Calculated properties

According to HSE06@PBE, trigonal Hf2ZrS5Se (P3m1) (+1.5% biaxial strain in the (0001) plane, other dimensions held) has a calculated energy band gap of 1.6 eV. At the r2SCAN meta-GGA level, trigonal Ga3P2As (P3m1) (+1.5% uniaxial strain along [0001]) shows a calculated energy band gap of 1.6 eV. At the DFT (PBE) level, SnGe3 (P63mc) shows a calculated energy band gap of 0.0 eV. At the HSE03 level, trigonal Cu2InAlO4 (P-3m1) (+3.6% uniaxial strain along [1-100]) shows a calculated energy band gap of 1.7 eV. According to HSE06 hybrid DFT, triclinic ZnAl2P2I2 (P1) has a calculated energy band gap of 1.6 eV. At the HSEsol level, Cs2SnI6 double perovskite shows a calculated energy band gap of 0.6 eV. At the HSE06@PBE level, 2H-WSe2 (P63/mmc) (+1.6% biaxial strain in the (0001) plane) shows a calculated energy band gap of 1.2 eV. When unstrained WSe2 (2H, P63/mmc) is measured, the band gap is 1.3 eV (time-resolved ARPES). At the HSE06@PBE level, trigonal In5Ga3Te8 (P3m1) shows a calculated energy band gap of 0.7 eV. At the PBE+D3(BJ) level, monoclinic Sn4PbGe3 (Pm) (+0.75% shear strain between [010] and [001]) shows a calculated energy band gap of 0.0 eV. According to r2SCAN meta-GGA, MgZnW2O8 (P2) (+2% biaxial strain in the (001) plane) has a calculated energy band gap of 3.4 eV. At the revPBE level, cubic BaTiO3 (Pm-3m) (+0.8% biaxial strain in the (001) plane) shows a calculated energy band gap of 1.6 eV. Experimentally, unstrained BaTiO3 (Pm-3m) has a band gap of 3.41 eV (thermal gap from high-temperature equilibrium conductivity (above 600 C), conductivity minimum vs PO2). According to HSE06@PBE, LaH2F (P6/mmm) (+1.6% uniaxial strain along [11-20], other dimensions held) has a calculated energy band gap of 3.1 eV. According to PBE0@PBE, triclinic In8GeSiO16 (P-1) (at 6 GPa) has a calculated energy band gap of 3.6 eV. According to DFT (PBE), trigonal Mg6S4SeTe (P3m1) has a calculated energy band gap of 1.3 eV. According to r2SCAN meta-GGA, HfZrGe2O8 (Amm2) (on the lattice of HfZrTi2O8) has a calculated energy band gap of 1.3 eV. At the HSE06@PBE level, KSbO3 (R-3) shows a calculated energy band gap of 4.5 eV.